DFT results

Within r²SCAN, InAlMo2O8 [P-3m1] (remark: doubtful) is found to have a hole mass (harmonic mean over directions) of 3.039 m_e.
Within GGA-PBEsol, intermetallic PtAu$_3$Al$_8$ [Pm$\bar{3}$m] (remark: doubtful) is found to have a density of states within about 0.4 eV of the Fermi level of 0.389 states/eV per atom and an energy of mixing from AuAl2 and PtAl2 in the Fm-3m structure of 1.590 meV/atom.
Within HSE, intermetallic YCu$_3$Al$_2$ [Cmmm] is found to have a volume of 16.0 Å³ per atom.
hexagonal close-packed ruthenium metal (+3% axial strain in the [0001] direction) was studied in GGA-PBEsol, where its volume equals 13.6 Å³ per atom. When unstrained Ru (P63/mmc) is measured, the volume is 13.55 Å³/atom (diffraction).
Within EAM (force field), AgCu [Pmma] is found to have a shear modulus (Hill average) of 28.54 GPa, a Young's modulus (Hill average) of 79.04 GPa, a Poisson's ratio (Hill average) of 0.385, a longitudinal speed of sound in a polycrystal of 3.992 km/s, a transverse speed of sound in a polycrystal of 1.729 km/s and an elastic Debye temperature of 236.3 K.
intermetallic TaMo$_3$ [P2/m] was studied in GGA-PBEsol, where its density of states within about 0.2 eV of the Fermi level equals 0.452 states/eV per atom, its mean Fermi velocity equals 7.340 10⁵ m/s, its Drude plasma energy (mean over directions) equals 7.230 eV and its resistivity times mean free path, ρλ (mean over directions) equals 8.355 10⁻¹⁶ Ω m².
Within GGA-PBEsol, barium nickelate [P6₃mc] is found to have a volume of 13.0 Å³ per atom. Measurements on it find a volume of 13.20 Å³/atom (diffraction).
Within r²SCAN, the niobium tantalum carbide NbTa$_2$C$_2$ [R$\bar{3}$m] (fixed NbV$_2$C$_2$ cell) (remark: without LO-TO splitting) is found to have a highest zone-center phonon frequency of 767 cm⁻¹.
Within vdW-DF3-opt1, hexagonal zinc telluride [P6$_3$mc] (-2.4% biaxial strain parallel to (10$\bar{1}$0)) is found to have a calculated smallest direct gap of 1.215 eV. Measurements on ZnTe (P63mc) find a band gap of 2.3 eV (nanostructure, micro-photoluminescence of single nanowires at room temperature).
Within r²SCAN, ordered Rb₀.₅K₂.₅P [P3m1] ((0001)-plane biaxial strain: +1.5%) is found to have a lowest optical phonon at the zone centre (negative if imaginary) of 48.62 cm⁻¹.
Within GGA-PBEsol, intermetallic ZrPtIn [F$\bar{4}$3m] (remark: without LO-TO splitting) is found to have a highest zone-center phonon frequency of 176 cm⁻¹.
Within r²SCAN, intermetallic AlSc$_2$Zr [P4/mmm] (fixed MgSc$_2$Zr cell) is found to have a resistivity at 300 K of 67.7 μΩ cm.
Within PET-OMat-S+D3(BJ) (machine-learned potential), zirconium orthogermanate (ZrGeO$_4$) [I4$_1$/a] is found to have a mean lattice thermal conductivity at 300 K of 11.16 W/(m K), a lattice thermal conductivity across the c axis at 300 K of 12.82 W/(m K), a lattice thermal conductivity along the c axis at 300 K of 7.828 W/(m K) and a mean lattice thermal conductivity at 300 K with a single isotope of each element of 11.38 W/(m K).
Within r²SCAN, the indium aluminum phosphide InAlP$_2$ [P$\bar{4}$m2] (+1.5% biaxial strain parallel to (100)) (remark: without LO-TO splitting) is found to have a highest zone-center phonon frequency of 423 cm⁻¹.
cubic rubidium calcium trichloride was studied in G0W0+BSE, where its binding energy of the lowest direct exciton equals 0.844 eV, its energy of the lowest bright exciton equals 7.478 eV and its refractive index at 589 nm with excitons equals 1.655.
Within GGA-PBEsol, Rb4TlF5 [I4] is found to have a bulk modulus of 29 GPa.
CaCdAsCl [R$\bar{3}$m] was studied in r2SCAN+D3(BJ), where its hole mass (harmonic mean over directions) equals 0.354 m_e.
the lanthanum molybdenum nitride LaMoN$_3$ [Pmc2$_1$] (-1.6% axial strain in the [010] direction) was studied in GGA-PBEsol, where its volume equals 12.7 Å³ per atom.
BaBSe$_3$ [P1] was studied in r2SCAN0, where its calculated smallest direct gap equals 2.977 eV.
γ-germanium(IV) nitride [Fd$\bar{3}$m] (under 10 GPa pressure) was studied in LDA, where its calculated band gap equals 2.23 eV.
CuNO3 [R-3c] was studied in evGW0@PBEsol, where its calculated smallest direct gap equals 1.887 eV.
the cesium lead zinc sulfide Cs$_2$PbZn$_2$S$_4$ [C2/m] was studied in r²SCAN, where its mean distance from Cs to its 14 nearest neighbours equals 3.831 Å.
Within MACE-MPA-0 (machine-learned potential), Na2CdSnTe4 [I-4] is found to have an elastic constant C44 of 7.98 GPa, a Poisson's ratio (Hill average) of 0.363, a longitudinal speed of sound in a polycrystal of 2.398 km/s, a transverse speed of sound in a polycrystal of 1.112 km/s and an elastic Debye temperature of 109.6 K.
Within rMS-RPBEl, Y$_8$Si$_5$C [I$\bar{4}$] is found to have a density of states within about 0.4 eV of the Fermi level of 0.359 states/eV per atom.
intermetallic ScTiMn$_4$ [F$\bar{4}$3m] (-3% biaxial strain parallel to (111)) was studied in r²SCAN (remark: doubtful), where its net magnetic moment equals 0.57 μB per atom.
Within GGA-PBEsol, intermetallic Fe$_3$Al$_2$Sn [P$\bar{3}$m1] is found to have a lowest optical phonon at the zone centre (negative if imaginary) of 158.5 cm⁻¹.
RbCeS2 [R-3m] (+2.4% uniaxial strain along [1-100]) was studied in MACE-MPA-0 (machine-learned potential), where its energy relative to the unstrained cell equals 2.894 meV/atom and its uniaxial stress, positive in tension equals 1.296 GPa.
Within HSE, SnGe$_2$Si$_5$ [P$\bar{4}$2m] (uniaxial strain ∥ [001]: +2%, transverse dimensions constant) is found to have a calculated band gap of 0.78 eV.
Within HSE, intermetallic AgZn$_4$Al$_2$ [C2/m] (remark: doubtful: it includes the strain energy of another functional's geometry) is found to have a formation energy of 0.13 eV per atom.
Within r²SCAN, Fr2RhF5 [P4/mmm] (-3% biaxial strain in the (001) plane, other dimensions held) is found to have a lowest optical phonon at the zone centre (negative if imaginary) of 48.44 cm⁻¹.
SbP3O4F4 [P1] was studied in r2SCAN+D3(BJ), where its mean electron effective mass equals 0.93 electron masses.
Zr$_2$N$_2$Se [P$\bar{3}$m1] was studied in WC (remark: doubtful: it includes the strain energy of another functional's geometry), where its formation energy equals -1.75 eV per atom.